compound & space group & system & measured & method & result \\
\hline
Ga3NAs2 & P3m1 & uniaxially strained by +0.5% along [0001] & - & PBE & lattice constant a 3.803 Å; lattice constant c 9.428 Å; density 5.244 g/cm³; mean distance to the nearest neighbour 2.234 Å; shortest distance from N to its first shell of neighbours 1.964 Å; longest distance from N to its first shell of neighbours 1.964 Å \\
BiOF (bismuthyl fluoride) & R-3m & biaxial ε∥ = -3.6%, (0001) plane & unstrained BiOF (zavaritskite, P4/nmm): density = 9.21 g/cm³ (calculated from X-ray cell) & PBEsol & lattice constant a 3.823 Å; lattice constant c 21.03 Å; density 9.130 g/cm³; mean distance to the nearest neighbour 2.356 Å; shortest distance from Bi to its first shell of neighbours 2.299 Å; longest distance from Bi to its first shell of neighbours 2.849 Å \\
wurtzite cadmium(II) telluride & P63mc & at a pressure of 1.5 GPa & CdTe (P63mc) at ambient pressure: a = 4.57, c = 7.47 Å; CdTe (wurtzite, P63mc) at ambient pressure: density = 5.9 g/cm³ (300 K) & PBE & lattice constant a 4.611 Å; lattice constant c 7.569 Å; density 5.720 g/cm³; mean distance to the nearest neighbour 2.827 Å; shortest distance from Cd to its first shell of neighbours 2.827 Å; longest distance from Cd to its first shell of neighbours 2.832 Å \\
TiZrBa2O6 & P4/mmm & uniaxially strained by -1.6% along [110] & - & r2SCAN & lattice constant a 4.096 Å; lattice constant c 8.200 Å; density 6.154 g/cm³; mean distance to the nearest neighbour 2.177 Å; shortest distance from O to its first shell of neighbours 1.952 Å; longest distance from O to its first shell of neighbours 2.148 Å \\
Pt2TaSi & Pmc21 & +1.5% uniaxial strain along [001] & - & PBE & lattice constant a 4.512 Å; lattice constant b 5.013 Å; lattice constant c 5.691 Å; density 15.46 g/cm³; mean distance to the nearest neighbour 2.524 Å; shortest distance from Pt to its first shell of neighbours 2.456 Å \\
Hf2Zr5N7 & C2/m & +1.2% biaxial strain in the (010) plane & - & PBEsol & lattice constant a 10.79 Å; lattice constant b 3.178 Å; lattice constant c 9.731 Å; density 9.119 g/cm³; mean distance to the nearest neighbour 2.256 Å; shortest distance from N to its first shell of neighbours 2.232 Å \\
La2FeAlO6 & P4/mmm & - & - & PBE & lattice constant a 3.821 Å; lattice constant c 7.712 Å; density 6.733 g/cm³; mean distance to the nearest neighbour 2.064 Å; shortest distance from La to its first shell of neighbours 2.702 Å; longest distance from La to its first shell of neighbours 2.716 Å \\
fct iron platinum & - & biaxial ε∥ = -0.8%, (001) plane & unstrained FePt (tetragonal, P4/mmm): a = 2.72, c = 3.72 Å (primitive tetragonal cell, X-ray powder diffraction); unstrained FePt (tetraferroplatinum, P4/mmm): density = 15.07 g/cm³ & PBE & lattice constant a 2.702 Å; lattice constant c 3.799 Å; density 15.02 g/cm³; mean distance to the nearest neighbour 2.694 Å; shortest distance from Fe to its first shell of neighbours 2.694 Å; longest distance from Fe to its first shell of neighbours 2.702 Å \\